MgSr₂TeO₆ (P4/mmm, #123), ordering with P4/mmm symmetry, 33% of pairs unlike | r²SCAN | volume: 12.9 Å³ per atom
hcp Ir (P63/mmc) | r²SCAN | volume: 14.4 Å³ per atom [observed: Ir (Fm-3m): volume 14.15 Å³/atom (diffraction)]
LiCoF₄ (I4₁/amd, #141) | GGA-PBE | volume: 12.9 Å³ per atom [observed: LiCoF4 (P21/c): volume 10.65 Å³/atom (diffraction)]
La₂FeScO₆ (R3̄, #148) | GGA-PBE (remark: doubtful: the run may have ended in a false, metastable or unconverged electronic or spin state) | volume: 12.3 Å³ per atom
tetragonal Pt₂Si, uniaxial strain ε = +3.6% along [100] | GGA-PBEsol | volume: 15.4 Å³ per atom [observed: unstrained Pt2Si (I4/mmm): volume 15.49 Å³/atom (diffraction)]
ZnNb2Se6 (P42/mnm), at 6 GPa | GGA-PBEsol | volume: 21.8 Å³ per atom
Mg6PAs3 (R-3m) | GGA-PBE | volume: 24.0 Å³ per atom
ordered WSe₁.₅Te₀.₅ (Imm2, #44), -0.5% (010) biaxial strain | PET-MAD-S 1.6+D3(BJ) (machine-learned potential) | volume: 21.9 Å³ per atom
RuIrNi (I4mm, #107) | PET-OMat-S (machine-learned potential) | volume: 13.1 Å³ per atom
TiO₂ (P3₂21, #154) | PET-OMat-S+D3(BJ) (machine-learned potential) | volume: 19.9 Å³ per atom [observed: TiO2 (P42/mnm): volume 10.38 Å³/atom (diffraction)]
Zn₂Al₂O₅ (P6₃/mmc, #194), under 8 GPa pressure | PBEsol+D3(BJ) | volume: 9.7 Å³ per atom
perovskite KMgF₃ (Pm3̄m, #221), +2% (001) biaxial strain | PET-OMAD-S (machine-learned potential) | volume: 13.1 Å³ per atom [observed: unstrained KMgF3 (Pm-3m): volume 12.70 Å³/atom (diffraction)]
TiSnO₄ (P4̄m2, #115) | MACE-MPA-0 (machine-learned potential) | volume: 11.2 Å³ per atom
TaNb₂N₃ (Amm2, #38) | r²SCAN | volume: 10.8 Å³ per atom
Fe₃Co₂Ni₇ (Pmmm, #47), -2% (001) biaxial strain | MACE-MPA-0 (machine-learned potential) | volume: 11.0 Å³ per atom
Hf₃Ti₆Cr₄Ni (P6₃/mmc, #194) | GGA-PBE | volume: 16.2 Å³ per atom
BC8 Ge | GGA-PBE | volume: 22.0 Å³ per atom [observed: Ge (Fd-3m): volume 22.63 Å³/atom (298 K, diffraction)]
Co₃NiSi₄ (P2₁, #4) | GGA-PBE | volume: 11.1 Å³ per atom
Sc2Sn2O7 (Fd-3m) | GGA-PBE | volume: 12.3 Å³ per atom
NbO₂ (C2/m, #12), +1.5% (001) biaxial strain | WC | volume: 13.7 Å³ per atom [observed: unstrained NbO2 (I41/a): volume 11.72 Å³/atom (diffraction)]
ordered Cd₀.₅Zn₀.₅S (P4̄m2, #115), +1% (110) biaxial strain | Stillinger-Weber (force field) | volume: 22.4 Å³ per atom
NdCoIn₃ (Pnma, #62) | GGA-PBE | volume: 22.8 Å³ per atom
RuVO4 (P21/c), -1% biaxial strain in the (001) plane | PET-OMAD-S (machine-learned potential) | volume: 8.9 Å³ per atom
ordered ScGa₀.₅Al₀.₅O₃ (P6̄m2, #187) | GGA-PBEsol | volume: 10.7 Å³ per atom
Li₃Fe₄SnO₈ (P1̄, #2) | PBE+U | volume: 10.1 Å³ per atom
ScInSi₂O₇ (C2, #5), +1% (001) biaxial strain | SevenNet-l3i5 (machine-learned potential) | volume: 12.3 Å³ per atom
Nb2WTiO8 (Pm), -0.8% biaxial strain in the (001) plane | r²SCAN | volume: 11.2 Å³ per atom
antifluorite Li₂O, +2% (111) biaxial strain | r²SCAN | volume: 8.2 Å³ per atom [observed: unstrained Li2O (Fm-3m): volume 8.18 Å³/atom (diffraction)]
Re₂Ag (Fmmm, #69) | PET-OMAD-S (machine-learned potential) | volume: 15.4 Å³ per atom
Rb5NaSe3 (P-62m) | GGA-PBE | volume: 42.7 Å³ per atom
Sn7Ge (Cm) | GGA-PBEsol | volume: 33.2 Å³ per atom
ordered NaBiS₁.₅Te₀.₅ (Cm, #8), uniaxial strain ε = -0.8% along [100] | GGA-PBE | volume: 26.5 Å³ per atom